First-principles data

formula & space group & system & functional & remark & result & observed \\
\hline
Ta3Cu2 & Fmmm & - & PBEsol & doubtful: it relaxed to a cell whose proportions differ from the given one's by over 8% & density of states within about 0.4 eV of the Fermi level 0.563 states/eV per atom & - \\
L12 titanium trialuminide & No. 221 & Au at the Al position, 1/24 substitution & r2SCAN+D3(BJ)-ATM & - & density of states within about 0.4 eV of the Fermi level 0.477 states/eV per atom & - \\
iron(II) selenate (FeSeO₄) & No. 31 & (100) surface plane, slab thickness = 11.9 Å & PBEsol & not the ground state & work function 5.64 eV & - \\
NbCoSi & P4/nmm & - & optB88-vdW & - & density of states within about 0.4 eV of the Fermi level 0.542 states/eV per atom & - \\
InAg₂Er & No. 225 & (110) surface plane, slab thickness = 9.7 Å & r2SCAN & - & work function 3.68 eV & - \\
Lu2PbCl2 & R-3m & - & PET-OMAD-S (machine-learned potential) & doubtful: it includes the strain energy of another functional's geometry & energy of formation -1.26 eV per atom & - \\
Ru₂ZnCa₇O₁₂ & No. 155 & - & SevenNet-l3i5 (machine-learned potential) & - & bulk modulus 106 GPa & - \\
Zn₅HgSe₃Te₃ & No. 156 & neutral native Te interstitial, periodic cell with 36 atoms & HSE06 & doubtful: the result may have an error that comes from the set-up or the analysis & largest shift of a host atom 1.886 Å & - \\
EuHfS3 & Pnma & (100) surface, 14.1 Å film & HSE06 & doubtful: it includes the strain energy of another functional's geometry & surface energy 0.62 J/m² & - \\
Mg5AgZn2 & I4/mcm & Cd substituting for Zn, 25% Cd & HSE03 & - & density of states within about 0.4 eV of the Fermi level 0.302 states/eV per atom & - \\
RhCa₃Sr & No. 2 & (001) surface plane, slab thickness = 21.1 Å & HSE06 & - & calculated band gap 0.00 eV & - \\
GaAl3BAs5 & R3m & (11-20) surface, 5.8 Å film & r2SCAN & - & surface energy 0.72 J/m² & - \\
Ti2Ru3IrAl2 & P4/mmm & - & r2SCAN & - & lattice constant a 3.030 Å; lattice constant c 12.09 Å & - \\
PdRh₅Y₆ & No. 65 & (010) surface plane, slab thickness = 7.2 Å & r2SCAN & doubtful & density of states within about 0.2 eV of the Fermi level 0.515 states/eV per atom & - \\
Ag₃Pd₂Pt & No. 164 & - & PBEsol & - & bulk modulus 168 GPa & - \\
Ru₂CaC₂ & No. 139 & (100) surface plane, slab thickness = 3.8 Å & HSE06 & doubtful & work function 4.15 eV & - \\
ordered Ba₀.₂₅Sr₀.₇₅O & No. 221 & S at the O position (next to 6 Sr), 1/16 substitution & BEEF-vdW & - & substitution energy 1.73 eV & - \\
Ti2Ir5Rh & I4/mmm & - & PBEsol & - & volume 14.0 Å³ per atom & - \\
Al₈Zr₃Y & No. 156 & Ti at the Zr position (next to 12 Al, 3 Y and 1 Zr), x_Ti = 11.1% & r2SCAN & - & density of states within about 0.4 eV of the Fermi level 0.400 states/eV per atom & - \\
hexagonal magnesium diboride & - & - & r2SCAN & - & lattice constant a 3.069 Å; lattice constant c 3.498 Å; density 2.672 g/cm³; mean distance to the nearest neighbour 2.011 Å; mean distance from Mg to its 12 nearest neighbours 2.490 Å & a = 3.086, c = 3.521 Å (hexagonal, P6/mmm, powder, 300 K, diffraction), density 2.63 g/cm³ (hexagonal, theoretical density) \\
LaB₂C₆ & No. 191 & - & WC & - & volume 12.0 Å³ per atom & - \\
indium(I) selenide (In₂Se) & No. 194 & (0001) surface plane, slab thickness = 5.6 Å & PET-OMat-S (machine-learned potential) & - & surface energy 0.15 J/m² & - \\
wolframite-type nickel molybdate & - & Hf at the Ni position, 1/4 substitution & r2SCANh & not the ground state; doubtful & calculated widest gap near the Fermi level 1.519 eV; calculated gap between filled and empty levels 0.000 eV; net spin moment of the cell 4 μB; largest spin moment on one atom 1.663 μB & undoped NiMoO4 (P2/c): band gap 1.7 eV (polycrystal, 295 K, optical reflectance edge) \\
AlIn₂F₆ & No. 12 & (010) surface plane, slab thickness = 14.5 Å & SG4 & - & density of states within about 0.2 eV of the Fermi level 0.058 states/eV per atom & - \\